DFT results

RuPdSi₄ in R3̄m (-1% equibiaxial strain in (0001)) was studied in DFT (PBE), where its strain perpendicular to the (0001) plane equals 1.098 %.

Within MS2, hexagonal zinc(II) sulfide (+0.5% uniaxial deformation along [0001]) is found to have a cell volume per atom of 19.6 Å³/atom. In the lab, unstrained ZnS (P63mc) shows a volume of 19.81 Å³/atom (diffraction).

CoNiSb₆ in C2/m (biaxially strained by +2% in the (001) plane, cell otherwise fixed) was studied in PET-OMat-S (machine-learned potential), where its strain energy equals 10.55 meV atom⁻¹ and its average in-plane normal stress (+ tensile, − compressive) equals 3.336 GPa.

Within WC, PtCu₅ in C2/m (-0.5% uniaxial deformation along [001]) is found to have a N(E) within ~0.2 eV of EF of 0.313 states/eV per atom, a strain energy of 0.186 meV atom⁻¹ and a uniaxial stress σ (positive in tension) of -0.905 GPa.

Within DFT (PBE), MgPbZnS3 in Imm2 (at 6 GPa) is found to have a length of lattice vector a of 3.694 Å, a unit cell dimension b of 5.516 Å, a lattice constant c of 11.30 Å, a density ρ of 5.669 g/cm3, an average nearest-neighbor distance of 2.536 Å and a minimum distance from Mg to its nearest neighbors of 2.501 Å.

WMo₃N₄ in P3̄m1 (biaxially strained by +2% in the (0001) plane, cell otherwise fixed) was studied in TPSS, where its calculated VBM–CBM gap equals 0.00 eV.

ScAlSi₂O₇ in C2 was studied in SevenNet-l3i5 (machine-learned potential), where its bulk modulus equals 166 GPa.

Within rev-vdW-DF2, 1T-platinum(IV) selenide in P3̄m1 is found to have a cell volume per atom of 20.6 Å³/atom. Experimentally, it has a volume of 20.18 Å³/atom (diffraction).

Ta₂O₅ (tantalum(V) oxide) in I4/mmm (P = 1.5 GPa) was studied in DFT (PBE), where its length of lattice vector a equals 5.283 Å, its lattice constant c equals 9.559 Å, its density ρ equals 5.500 g/cm3 and its average nearest-neighbor distance equals 1.915 Å. As measured, Ta2O5 (α, tetragonal) at ambient pressure has a density of 8.53 g/cm³ (X-ray).

Au₃AsS₃ in R3c was studied in DFT (PBEsol), where its density ρ equals 8.770 g/cm3, its average nearest-neighbor distance equals 2.309 Å, its lattice constant c equals 8.973 Å and its Au-site bond length averaged over the 3 nearest neighbours equals 2.599 Å.

PtIrSi2 in Pmn21 was studied in LDA (VWN), where its N(E) within ~0.2 eV of EF equals 0.132 states/eV per atom.

Within DFT (PBEsol), wurtzite gallium(III) nitride (-1% equibiaxial strain in (0001)) is found to have a strain energy of 3.200 meV atom⁻¹ and an average in-plane normal stress (+ tensile, − compressive) of -4.454 GPa.

rocksalt tantalum monocarbide in Fm3̄m was studied in DFT (PBE), where its cell volume per atom equals 11.2 Å³/atom. Experimentally, TaC (Fm-3m) has a volume of 11.04 Å³/atom (diffraction).

Within DFT (r2SCAN), a nanosheet of V₂SSe₃ (constrained to the W₂SSe₃ lattice) (remark: doubtful) is found to have a hole eff. mass (directional harmonic avg.) of 0.815 mₑ.

Ti₂TaCo₆Al₃ in Pmm2 (+0.5% equibiaxial strain in (001)) was studied in EAM (force field), where its strain energy equals 0.264 meV atom⁻¹ and its average in-plane normal stress (+ tensile, − compressive) equals 0.614 GPa.

Within DFT (r2SCAN), MgZn₃O₄ in Cm (+2.4% equibiaxial strain in (100)) is found to have a calculated direct band gap of 1.826 eV. In the lab, Mg0.25Zn0.75O (alloy, wurtzite, P63mc) shows a band gap of 3.8 eV (film, 300 K, optical absorption).

WTi₃O₈ in C222 (-1.5% equibiaxial strain in (010)) was studied in PW91 (remark: doubtful: the average over energy may be far from the value at the Fermi level itself, and can even change the other way), where its N(E) within ~0.4 eV of EF equals 0.481 states/eV per atom and its degree of spin polarisation around EF equals 52.62 %.

ScGaN₂ in P4/mmm (constrained to the ScInN₂ lattice) was studied in WC, where its calculated VBM–CBM gap equals 0.00 eV.

Within DFT (r2SCAN), HfZr2CN2 in C2 is found to have a N(E) within ~0.4 eV of EF of 0.263 states/eV per atom.

W₂MoSi₆ in C222 (+0.5% uniaxial deformation along [001]) was studied in DFT (PBE), where its length of lattice vector a equals 4.607 Å, its unit cell dimension b equals 7.987 Å, its lattice constant c equals 6.665 Å, its density ρ equals 8.560 g/cm3, its average nearest-neighbor distance equals 2.581 Å and its minimum distance from Mo to its nearest neighbors equals 2.590 Å.

Within DFT (LDA), Mn₂FeTe₃ in R32 (biaxially strained by -2.25% in the (0001) plane, cell otherwise fixed) is found to have a N(E) within ~0.4 eV of EF of 1.171 states/eV per atom, a degree of spin polarisation around EF of -43.36 % and a largest on-site spin moment of 3.267 Bohr magnetons.

Ga₂AlBAs₄ in R3m was studied in PET-OMat-S (machine-learned potential), where its cell volume per atom equals 21.2 Å³/atom.

Within DFT (LDA), BiMnS₃ in C2/m is found to have a largest on-site spin moment of 2.425 Bohr magnetons.

Within DFT (PBE), ScAsGa₄Al₂N₈ in I4̄m2 is found to have a density ρ of 4.750 g/cm3, an average nearest-neighbor distance of 1.963 Å, a length of lattice vector a of 6.559 Å, a lattice constant c of 9.178 Å and an As-site bond length averaged over the 4 nearest neighbours of 2.131 Å.

TaP (tantalum monophosphide) in P6̄m2 was studied in DFT (PBE), where its N(E) within ~0.2 eV of EF equals 0.151 states/eV per atom and its Fermi velocity averaged over the Fermi surface equals 4.094 10⁵ m/s.

Within DFT (LDA), IrCo₂Cu₂Al₁₀ in P4mm (+2% equibiaxial strain in (001)) is found to have a N(E) within ~0.4 eV of EF of 0.443 states/eV per atom.

Within PBE+D3(BJ), VReS2Te2 in P-6m2 (+1% biaxial strain in the (0001) plane) is found to have a N(E) within ~0.2 eV of EF of 0.579 states/eV per atom, a strain energy of 2.299 meV atom⁻¹ and an average in-plane normal stress (+ tensile, − compressive) of 1.946 GPa.

tetragonal perovskite barium titanium oxide was studied in TPSS, where its cell volume per atom equals 13.0 Å³/atom. As measured, it has a volume of 12.86 Å³/atom (diffraction).

VNbCN in R3m (-2.4% biaxial strain in the (0001) plane, other dimensions held) was studied in DFT (r2SCAN), where its N(E) within ~0.2 eV of EF equals 0.389 states/eV per atom, its Fermi velocity averaged over the Fermi surface equals 5.045 10⁵ m/s, its strain energy equals 28.04 meV atom⁻¹ and its average in-plane normal stress (+ tensile, − compressive) equals -19.42 GPa.

Within BLYP, tetragonal strontium zirconium oxide in I4/mcm (-0.8% uniaxial deformation along [001]) is found to have a cell volume per atom of 14.6 Å³/atom. Experiment gives unstrained SrZrO3 (Pnma) a volume of 13.79 Å³/atom (diffraction).

SrHf₅ in P2/m (+0.75% uniaxial deformation along [010]) was studied in DFT (r2SCAN), where its calculated VBM–CBM gap equals 0.00 eV.

Within MACE-MPA-0 (machine-learned potential), In₅P₃As₂ in I4̄m2 (-1% uniaxial deformation along [100]) is found to have a strain energy of 0.625 meV atom⁻¹ and a uniaxial stress σ (positive in tension) of -0.723 GPa.